When ZnBaF4 (R-3m) (at a pressure of 5 GPa) is calculated with PBEsol (remark: doubtful), the lattice constant c is 17.85 Å.
We ran PBEsol on WP (P-6m2) (at a pressure of 2.5 GPa) and found that its average volume per atom is 14.2 Å^3/atom. In experiments on WP (Pnma) at ambient pressure, the volume is 14.39 Å³/atom (diffraction).
When Ba2AuSbS4 (Pmmm) (at 1 GPa) is calculated with PBEsol (remark: doubtful), the DOS near E_F (about ±0.2 eV) is 0.310 states/eV per atom.
When Al3GaSc4N8 (Pm) (+2% [100] uniaxial strain, lateral dimensions fixed) is calculated with PBEsol, the average nearest-neighbor distance ⟨d_NN⟩ is 2.083 Å, the shortest Al–X distance (X in the first shell) is 1.985 Å and the longest center-to-vertex distance in the Al coordination polyhedron is 2.224 Å.
When Zr2PbBaO6 (Pm) is calculated with LDA (remark: without LO-TO splitting), the highest-frequency Γ mode without LO–TO splitting is 788 cm^-1.
When ordered Sn0.25Si0.25Ge0.5 (P3m1) (+3% biaxial strain parallel to (0001)) is calculated with LDA, the lattice strain perpendicular to the (0001) planes is -1.008 %.
We ran MACE-MPA-0 (machine-learned potential) on ordered AlP0.75As0.25 (Cm) (+3.6% biaxial strain parallel to (001)) and found that its ΔE vs. the undeformed cell is 23.46 meV atom⁻¹ and its half-trace of the in-plane stress tensor (compression negative) is 4.773 GPa.
When ScLaO3 (P3m1) is calculated with SevenNet-0 (machine-learned potential), the average volume per atom is 14.3 Å^3/atom. When ScLaO3 (Pnma) is measured, the volume is 13.31 Å³/atom (diffraction).
We ran rSCAN on damiaoite (In2Pt) and found that its DOS near E_F (about ±0.2 eV) is 0.362 states/eV per atom and its mean Fermi velocity ⟨v_F⟩ is 12.00 10⁵ m/s.
We ran PBEsol on AlGaO3 (R32) and found that its electron effective mass is 0.32 m_0.
When GeO2 (Cc) ((001) plane strained biaxially by +1.5%, remaining dimensions unchanged) is calculated with PBE, the ΔE vs. the undeformed cell is 1.053 meV atom⁻¹ and the half-trace of the in-plane stress tensor (compression negative) is 0.988 GPa.
When GeY2S4 (I-4m2) is calculated with PBE, the hole effective mass m_h* harmonically averaged over directions is 0.615 m_0.
We ran PBE+D3(BJ) on SnZrS3Se (P3m1) (+1.5% [1-100] uniaxial strain, lateral dimensions fixed) and found that its hole effective mass m_h* harmonically averaged over directions is 0.311 m_0, its ΔE vs. the undeformed cell is 1.876 meV atom⁻¹ and its uniaxial stress σ (positive in tension) is 1.820 GPa.
We ran r²SCAN on SnHfO4 (Cmmm) (+0.5% biaxial strain parallel to (001)) and found that its average volume per atom is 12.3 Å^3/atom.
When B2 HfIr (Pm-3m) is calculated with PBEsol, the average volume per atom is 17.2 Å^3/atom.
We ran PBEsol on Cu2CdMgO4 (Pm) (Pm-ordered, unlike-pair fraction 46%) and found that its DOS near E_F (about ±0.4 eV) is 0.558 states/eV per atom, its spin polarization near the Fermi level is -23.22 % and its maximum atom-resolved spin moment is 0.367 Bohr magnetons.